r²SCAN gives Nb2HgZn2Al2Si2 [I4/mmm] a cell volume per atom of 16.3 Å3/atom.

r²SCAN predicts that Heusler Co2FeGe has a cell volume per atom of 11.6 Å3/atom.

As measured, La2NiMnO6 (double perovskite) has an ordered moment of 3 μB (ceramic, for Mn, neutron diffraction). As measured, La2NiMnO6 (double perovskite, P21/c) has a saturation moment per atom of 0.496 μB (ceramic, low temperature). PBE0 gives lanthanum nickel manganese oxide (La2NiMnO6) [P-1] a maximum atomic magnetic moment μ_max of 2.54 Bohr magnetons and a μ_0M_s of 0.16 T.

r2SCAN+U predicts that BaFe2O4 [R-3m] has a theoretical min. direct gap of 1.70 eV.

HSE06 fit to orders predicts that CrMoF6 [R-3] (transition: Curie) has a mean-field TC from exchange constants fitted to HSE06 energies of magnetic configurations of 48 K, a HSE06 Weiss constant from a fit to ordered spin states of -44 K and a width of the magnon spectrum from mapping HSE06 energies of magnetic orders onto a spin model of 9 meV.

HSE06 gives La3Th3PaO13 [R3] a theoretical min. direct gap of 5.13 eV.

r2SCAN+rVV10 predicts that ZrBr4 [P2/c] has a bulk modulus B0 of 13 GPa.

r2SCAN+rVV10 predicts that CdAl3Sb5 [P-4] has a net magnetization of 0.00 Bohr magnetons per atom.

In the lab, Co2FeSn (Fm-3m) shows a saturation moment per atom of 1.295 μB (film, 5 K, magnetometry). r²SCAN gives Heusler Co2FeSn [Fm-3m] a net magnetization of 1.50 Bohr magnetons per atom.

r²SCAN gives Zn3ScN3 [Pnma] a formation energy of -0.54 eV atom⁻¹.

PBEsol predicts that Co3Al2 [I4/mmm] has a volumetric mass density of 6.82 g cm⁻³, an energy relative to competing phases of 81 meV per atom and an electronic DOS g(EF) of 0.78 per eV per atom.

r2SCAN+rVV10 predicts that V2AlAs3 [P3] has a cell volume per atom of 18.8 Å3/atom.

r²SCAN gives LaCuZrN2 [P4/nmm] a net magnetization of 0.00 Bohr magnetons per atom.

r²SCAN predicts that Zr4C3 [I4132] has a cell volume per atom of 15.0 Å3/atom.

r2SCAN+U predicts that inverse spinel manganous ferrite(001) surface [P4122] has an ionization energy of 5.28 eV.

r2SCAN+rVV10 gives NaZnBi6 [P21/m] a volumetric mass density of 9.01 g cm⁻³, an energy relative to competing phases of 37 meV per atom, an E_coh of 2.33 eV atom⁻¹ and an electronic DOS g(EF) of 0.18 per eV per atom.

r²SCAN predicts that UMnIrSn [F-43m] has a cell volume per atom of 19.3 Å3/atom.

RPBE predicts that BaMg2P2 [I4/mmm] (compare: structure) has a V_RPBE of 25.10 Å3/atom and a RPBE formation energy of -0.909 eV atom⁻¹.

r2SCAN+rVV10 predicts that YbGeN2 [I-42d] has a formation energy of -0.84 eV atom⁻¹.

Experiment gives Y2S3 (P21/m) a formation enthalpy of -1180 kJ/mol (298 K). r2SCAN+rVV10 gives diyttrium trisulfide (Y2S3) [P-4m2] a formation energy of -2.38 eV atom⁻¹.

r²SCAN predicts that La2CoZn4 [P4/nmm] has a bulk modulus B0 of 70 GPa.

PBEsol predicts that Nb4Fe2Ge [P6/mmm] has a bulk modulus B0 of 204 GPa.

As measured, InSb (F-43m) has a shear modulus of 22.1 GPa (isotropic average of measured elastic constants). As measured, InSb (zincblende, F-43m) has a Young's modulus of 61.9 GPa (isotropic polycrystal average). r2SCAN+rVV10 gives indium monoantimonide-IV [Cmcm] a G-modulus of 21 GPa and a tensile modulus of 55 GPa.

r2SCAN+rVV10 gives KCuTe3 [P21/m] a formation energy of -0.29 eV atom⁻¹.

r²SCAN predicts that NaCdAs [P4/nmm] has a volumetric mass density of 4.94 g cm⁻³, an energy relative to competing phases of 24 meV per atom and an E_coh of 2.16 eV atom⁻¹.

When Zn2SiO4 (willemite, R-3) is measured, the band gap is 5.4 eV. PBEsol gives Zn2SiO4 [I-42d] a theoretical energy gap of 2.75 eV.

r2SCAN+rVV10 gives Mo2Te3 [P21/m] a volumetric mass density of 8.22 g cm⁻³, an energy relative to competing phases of 182 meV per atom, an E_coh of 4.02 eV atom⁻¹ and an electronic DOS g(EF) of 0.30 per eV per atom.

r2SCAN+U predicts that K2Co3(P2O7)2·2H2O [P21/c] has a volumetric mass density of 3.15 g cm⁻³ and an energy relative to competing phases of -7 meV per atom.

r²SCAN predicts that PdB [P-1] has a cell volume per atom of 11.4 Å3/atom.

r²SCAN gives CuFePtCr2Te4 [P3m1] (remark: the magnetic order is undecided) a net magnetization of 0.38 Bohr magnetons per atom.

r2SCANh predicts that CsK2NaGe2Si2 [Pnma] has a theoretical energy gap of 2.13 eV.

r2SCAN+rVV10 predicts that Ag2RhSiSe5 [P-1] has a volumetric mass density of 6.18 g cm⁻³, an energy relative to competing phases of 33 meV per atom and an E_coh of 3.75 eV atom⁻¹.